| Crystal | Symmetry | Case | Functional | Result | experimental value |
|---|---|---|---|---|---|
| cubic Fe₄ZrSr | F-43m, No. 216 | ferromagnetically ordered | DFT (PBEsol) | N(E) within ~0.2 eV of EF 1.190 states/eV per atom; DOS spin polarization near EF -31.89 %; highest spin magnetic moment among all atomic sites 2.103 μB | - |
| orthorhombic anhydrous magnesium sulfate (MgSO₄) | Cmcm, No. 63 | - | r2SCAN meta-GGA | cell volume per atom 10.9 A^3/atom | volume = 11.03 Å³/atom (300 K, diffraction) |
| tetragonal SnZrPb₂O₆ | P4/mmm, No. 123 | P = 15 GPa | DFT (PBE) | computed bandgap 2.52 eV | - |
| rhombohedral GaAlIn₂O₆ | R3, No. 146 | - | SevenNet-0 (machine-learned potential) | enthalpy of formation -1.97 eV per atom | - |